Calculated properties

Sn3Ge4C (P3m1) (+2% uniaxial strain along [0001], other dimensions held) was studied in DFT-PBEsol, where its ΔE vs. the undeformed cell equals 4.382 meV per atom and its tension-positive uniaxial stress equals 2.780 GPa.
FeCo₂PdN (P4/mmm, No. 123) was studied in DFT (r2SCAN), where its net magnetic moment μ equals 1.33 Bohr magnetons per atom.
LuIr (P6₃/mmc, No. 194) (-2.4% uniaxial strain along [0001]) was studied in HSE12s, where its V/N equals 21.4 Å³/atom. When unstrained LuIr (Pm-3m) is measured, the volume is 18.50 Å³/atom (diffraction).
Within vdW-DF-cx, La₆InPb₃ (Pmm2, No. 25) (remark: doubtful) is found to have a density of electronic states g(E) within roughly 0.2 eV on either side of the Fermi level of 1.142 states/eV per atom.